Computed values

When tetragonal Sr4La4Al5TaSi2O24 (No. 111) is calculated with DFT-r2SCAN, the cell volume per atom is 10.9 Å³ per atom. Experimentally, W0.5Mo0.5S2 (alloy, P63/mmc) has a band gap of 1.4 eV (photoluminescence at ambient conditions). When orthorhombic ordered W0.5Mo0.5S2 (No. 51) is calculated with DFT-HSE06, the theoretical bandgap energy is 1.49 eV. When cubic Si(SeO3)2 (No. 205) is calculated with r2SCAN+rVV10, the theoretical min. direct gap is 5.00 eV. We ran DFT-HSE06 on tetragonal Na2NiSi11 (No. 131) (non-spin-polarized) and found that its theoretical density is 2.60 g/cc. Experimentally, CuAlS2 (I-42d) has a density of 3.47 g/cm³ (chalcopyrite). We ran DFT-r2SCAN on chalcopyrite CuAlS2 and found that its theoretical density is 3.50 g/cc, its formation energy with respect to competing phases is -62 meV per atom and its atomization energy per atom is 4.32 eV/atom. We ran DFT-r2SCAN on the (221) surface of L12 HfPt3 and found that its surface formation energy is 2.23 J/m². When chalcopyrite CdSiAs2 is calculated with DFT-HSE06, the magnetic moment per atom is 0.00 Bohr magnetons per atom. When trigonal Mg2TiN2 (No. 164) is calculated with DFT-r2SCAN, the minimum over directions of the r2SCAN phonon-limited resistivity ρ at 300 K is 11.88 micro-ohm cm, the r2SCAN electrical resistivity anisotropy ratio (max/min) is 10.38, the electrical resistivity due to phonon scattering at 77 K, calculated with Ziman's formula and the r2SCAN functional is 1.09 micro-ohm cm, the temperature coefficient of the phonon-limited resistivity at 300 K in r2SCAN is 0.471 % per K, the Drude momentum relaxation time at T = 300 K calculated with r²SCAN is 16.6 fs and the ħω_p (r²SCAN) is 4.16 eV. We ran r2SCAN+rVV10 on the (01-12) surface of trigonal Mg3H4O (No. 164) and found that its surface formation energy is 0.77 J/m². We ran r2SCAN+rVV10 on cubic TaRu3C (No. 221) and found that its formation energy from the elements is -0.09 eV/atom. When the (110) surface of cubic Ag2Se (No. 214) is calculated with DFT-r2SCAN (remark: perhaps lowered by a distortion), the surface formation energy is 0.34 J/m². When trigonal Hf4N3F2 (No. 164) is calculated with r2SCAN+D4, the modulus of rigidity (G) is 45 GPa and the tensile modulus is 117 GPa. When NaTaMoO6 (P1) is calculated with r2SCAN+U, the K_0 is 91 GPa. When trigonal ThMo2O8 (No. 164) is calculated with DFT-r2SCAN, the magnetic moment per atom is 0.00 Bohr magnetons per atom. Experiment gives TaCoSn (F-43m) a thermal conductivity of 5.7 W/(m K) (300 K, less the electrons' part). We ran DFT-r2SCAN on half-Heusler TaCoSn (No. 216) (temperature: 300) and found that its highest principal lattice thermal conductivity (LTC) at 300 K from an r2SCAN phonon BTE calculation is 23.22 W/(m·K), its average lattice thermal conductivity κ_L at 300 K without isotope scattering (Boltzmann transport equation, r2SCAN) is 23.74 W/(m·K), its fractional four-phonon contribution to the inverse lifetime of heat-carrying phonons at 300 K from Boltzmann transport theory at the r2SCAN level is 3.0 %, its phonon MFP at 50% of cumulative κ_L at 300 K from the Boltzmann transport equation with r2SCAN is 55.8 nm, its lattice thermal conductivity along the a axis at 300 K from the Boltzmann transport equation with r2SCAN is 23.22 W/(m·K) and its phonon thermal conductivity along b at 300 K from r²SCAN Boltzmann transport calculations is 23.22 W/(m·K). We ran DFT-r2SCAN on the (01-12) surface of Sc2O3 (R-3c) and found that its surface formation energy is 1.35 J/m². We ran strained cells' stresses (r2SCAN+rVV10) on orthorhombic AgInS2 (temperature: 600, bands: hse06, carriers: holes, doping: 19) and found that its longitudinal modulus C_L as entered in AMSET is 80 GPa. We ran Boltzmann equation in r2SCAN on tetragonal ZnAl2SiN4 (No. 121) (temperature: 300, grain: 20) and found that its isotropic average of the lattice thermal conductivity tensor at 300 K (Boltzmann transport, r2SCAN meta-GGA) is 70.69 W/(m·K), its minimum principal component of κ_ph(300 K) from the BTE at the r²SCAN level is 69.83 W/(m·K), its κ_ph anisotropy ratio (max/min, 300 K, r2SCAN-BTE) is 1.04, its ⟨Γ/ω⟩ (phonon BTE, r2SCAN, 300 K) is 0.41 %, its coherence fraction κ_C/(κ_P + κ_C) at 300 K from r2SCAN BTE calculations is 0.24 % and its direction-averaged κ_L (r2SCAN, 300 K, 20 nm grains) is 11.3 W/(m·K). We ran DFT-HSE06 on trigonal AgScTe2 (No. 164) and found that its theoretical min. direct gap is 1.66 eV. We ran r2SCAN0 on orthorhombic CaCd2(O2)3 (No. 61) and found that its magnetic moment per atom is 0.00 Bohr magnetons per atom. We ran BSE on r2SCAN on α-NF3 and found that its N K-edge linear dichroism is 20.29 Mb and its BSE core-exciton binding energy of the first N K-edge peak is 9.3 eV. When tetragonal LiAlSiTe4 (No. 82) is calculated with DFT-HSE06, the theoretical bandgap energy is 2.06 eV. When tetragonal GaN (No. 129) is calculated with G₀W₀@r2SCAN, the G0W0 electron lifetime at 15 eV above the CBM is 1.10 fs. We ran r2SCAN+U on orthorhombic Nb3VO6 (No. 20) (remark: the magnetic order is undecided) and found that its highest magnetic moment on any atom is 1.68 μ_B, its volume magnetization μ_0M is 0.20 T, its abs((N_↑ − N_↓)/(N_↑ + N_↓)) at E_F is 74 % and its energetic preference for ferromagnetism over the lowest-lying alternative ordering is 2 meV per magnetic atom. We ran DFT-r2SCAN on orthorhombic Ta3VC4 (No. 65) and found that its modulus of rigidity (G) is 224 GPa and its tensile modulus is 540 GPa. When trigonal YSi3O (No. 164) (temperature: 300) is calculated with Boltzmann equation in PET-MAD, on a structure that the potential relaxed and DFT didn't, the orientationally averaged κ_ph at T = 300 K from the BTE with MLIP force constants is 20.09 W/(m·K), the κ_ph at 300 K along the most thermally conductive direction, from the BTE using a machine learning potential (MLP) is 25.92 W/(m·K), the κ_L along the lowest-κ direction at 300 K (MLIP, BTE) is 8.42 W/(m·K), the lattice thermal conductivity anisotropy ratio κ_max/κ_min at 300 K (BTE, machine-learned potential) is 3.08, the isotopically pure mean κ_L at 300 K (MLIP, BTE) is 20.50 W/(m·K) and the average phonon linewidth-to-frequency ratio at 300 K from the Boltzmann transport equation with a machine-learned interatomic potential is 0.76 %. We ran r2SCAN+rVV10 on GaSi2Se (P-3m1) and found that its highest directional κ_L at 300 K (r2SCAN+vdW) is 37.2 W/(m·K). We ran r2SCAN with the gap of HSE06, with independent particles on Ca4Pb3Ti3Ta5O24F3 (P1) and found that its imaginary refractive index k of the film at 365 nm is 0.00 and its film refractive index at 365 nm is 2.39. When the (100) surface of monoclinic BiV3O9 (No. 15) is calculated with r2SCAN+rVV10 (remark: may be polar), the surface formation energy is 0.78 J/m². We ran DFT-r2SCAN on CaCdO2 (P4/mmm) and found that its cell volume per atom is 13.3 Å³ per atom. We ran DFT-r2SCAN on trigonal Ti3RuOs2 (No. 164) and found that its minimum over directions of the r2SCAN phonon-limited resistivity ρ at 300 K is 4.56 micro-ohm cm, its r2SCAN electrical resistivity anisotropy ratio (max/min) is 1.00, its electrical resistivity due to phonon scattering at 77 K, calculated with Ziman's formula and the r2SCAN functional is 0.43 micro-ohm cm, its temperature coefficient of the phonon-limited resistivity at 300 K in r2SCAN is 0.399 % per K, its Drude transport lifetime τ_tr at T = 300 K is 55.1 fs and its ħω_p (r²SCAN) is 4.41 eV. When Nb4SiSb2 (I4/mcm) is calculated with DFT-r2SCAN, the K_0 is 130 GPa.